DFT results

Task: estimate the SCAN result for aluminate sodalite WAl6Ca4O16 (#217).
Answer: incompressibility 93 GPa
Measurements on WAl6Ca4O16 (sodalite type) find a bulk modulus of 59 GPa.

Q: What does BLYP give for bismuthinite (Bi2S3) (remark: it relaxed far from the starting structure; the highest of several in any direction)?
A: The longitudinal-optical (LO) phonon frequency at the Brillouin zone center is 285 cm-1.

Q: What does r²SCAN+D4 give for AuEuSb (#194)?
A: The net spin moment is 2.33 μ_B/atom.
Measurements on it find a saturation moment per atom of 2.273 μB (single crystal, in a saturating field, in the basal plane, Isothermal magnetization at 2 K).

Q: What does r²SCAN0 give for VAgRb2S4 (#70)?
A: The computed band-gap energy is 3.33 eV.

Task: estimate the MS2, Reuss's bound, as under hydrostatic pressure result for xenotime HoPO4.
Answer: incompressibility 148 GPa
As measured, it has a bulk modulus of 152 GPa (zircon, single crystal, 300 K, high-pressure single-crystal XRD).

Task: estimate the MS2 result for 9R-BaRuO3 (R-3m).
Answer: mean atomic volume 13.7 A^3/atom
In the lab, it shows a volume of 13.78 Å³/atom (diffraction).

Q: What does HSEsol give for HfPtSn (F-43m)?
A: The computed lowest direct bandgap is 2.47 eV.

Task: estimate the DFT-PBE result for AuGa2 (Fm-3m).
Answer: elastic constant C33 82.8 GPa, elastic constant C44 23.3 GPa and elastic constant C66 23.3 GPa